Computed values

Compound; Space group; Case; Method; Remark; Result; expt.
MnFeNi2; Pmmm; -; GGA-PBEsol; not the ground state; magnetic moment 1.21 Bohr magnetons per atom; -
trigonal AlBN2; P3m1; -; PET-MAD-S 1.6+D3(BJ) (machine-learned potential); -; atomic volume 8.1 A^3/atom; -
tetragonal IrRhAl2(110) surface; P4/mmm; d_slab = 4.2 Å; PET-OMat-S (machine-learned potential); -; surface energy γ 1.94 J/m²; -
FeCoSi4; R-3m; Al substituting for Fe, 1 in 4; LDA; -; DOS near E_F (about ±0.4 eV) 0.445 states/eV per atom; -
MgAg2La; -; (110)-cut slab, film thickness ~10 Å, plane indexed on the ordered lattice, Pb replacing the outermost La atoms; GGA-PBEsol; -; theoretical band gap 0.00 eV; -
monoclinic Ba2BiTaO6; -; -; GGA-PBEsol; -; "unit-cell edge length a 10.40 Å; lattice parameter b 6.009 Å; c lattice constant 6.088 Å; crystal density 8.128 g/cc; mean distance to the closest neighbouring atom 2.160 Å; β (conventional cell) 125.2 degrees"; -
trigonal InAlSbAs; P3m1; -; GGA-PBEsol; doubtful: the k-mesh, or the interpolation on it, may be too coarse; "G_Hill 22.96 GPa; isotropic Young's modulus in the Voigt–Reuss–Hill (VRH) scheme 60.16 GPa; c11 87.50 GPa; c12 43.11 GPa; c13 27.05 GPa; c33 106.3 GPa"; -
rhombohedral AsP; R3m; -; PET-OMAD-S+D3(BJ) (machine-learned potential); -; "G_Hill 58.02 GPa; isotropic Young's modulus in the Voigt–Reuss–Hill (VRH) scheme 139.6 GPa"; -
tetragonal MnS (manganese sulfide); I-4m2; (001) biaxial strain, ε_∥ = +2%; GGA-PBE; -; "unit-cell edge length a 3.996 Å; c lattice constant 5.220 Å"; -
cubic Ba2ZrSnO6; Fm-3m; chlorine on the oxygen site, 1 of 24 replaced; GGA-PBE; -; "theoretical maximum bandgap in the neighbourhood of the Fermi energy 2.981 eV; theoretical gap between the highest occupied and lowest unoccupied levels 0.000 eV"; undoped BaZr0.5Sn0.5O3 (alloy, Pm-3m): band gap 4.2 eV (UV-vis diffuse reflectance at room temperature)
monoclinic HfTiO4 (hafnium titanate); P21; neutral hafnium vacancy, 24-atom cell, chemical potentials of the pure elements; GGA-PBEsol; -; defect formation enthalpy ΔH_f 16.51 eV; -
monoclinic TiCrTe4; C2/m; freestanding sheet, 2 monolayers; rev-vdW-DF2; doubtful; spin polarization P close to the Fermi level 29.07 %; -